Calculations on orthorhombic FeAg3F7 (space group Cmmm) (+5.4% shear, axes [100] and [001]) with PBEsol+DMFT yield a max. long-lived d moment (PM state) of 4.818 μ_B and a largest equal-time local magnetic moment of any d shell of 4.835 μ_B.
Calculations on tetragonal ScTa4Fe5 (space group P4/mmm) with WC yield a V/N of 14.1 Å³ per atom.
With LDA, we obtain for triclinic C6H4ClAs3 (space group P-1) a CBM effective mass of 0.76 m_0.
Calculations on monoclinic BiTeSe3 (space group P2_1/m) (under an applied pressure of 6 GPa) with OFR2 yield a spectral reflectance at 589 nm of 57.32 %, a real refractive index (589 nm) of 4.770, a 589 nm extinction coefficient of 3.379, a real refractive index (193 nm) of 0.962 and a 193 nm extinction coefficient of 1.680.
Calculations on monoclinic Y6SiGe5 (space group C2) with SevenNet-l3i5 (machine-learned potential) yield a V/N of 22.8 Å³ per atom.
Calculations on monoclinic C14H24N2NiO15P4 (space group C2/c) ((001) in-plane biaxial strain of +2%) with SCAN+rVV10 yield a theoretical E_gap of 3.01 eV.
With optB88-vdW, we obtain for MnPt4Co5 (space group P4/m) a mean density of states in a window of roughly ±0.2 eV centred on E_F of 1.441 states/eV per atom, a spin polarization near E_F of -34.54 % and a maximum site-projected spin moment of 2.947 μ_B.
With rVV10, we obtain for C10H8Br2Fe (space group P21) (at 3 GPa) a V/N of 9.9 Å³ per atom. Measurements on C10H8Br2Fe (P21) at ambient pressure find a volume of 11.53 Å³/atom (100 K, diffraction).
With HSE06, we obtain for CuInSn6 (space group R-3) a mean density of states in a window of roughly ±0.2 eV centred on E_F of 0.507 states/eV per atom.
Calculations on hexagonal neon (space group P6_3/mmc) with HSEsol (remark: doubtful) yield a harmonic mean of the directional hole effective masses of 6.004 m_0.
With r2SCAN, we obtain for rhombohedral RbK4CuAs2 (space group R-3m) a V/N of 31.4 Å³ per atom.
With PBEsol, we obtain for hexagonal YRu3AlSn (space group P-6m2) an E_f of -0.22 eV/atom.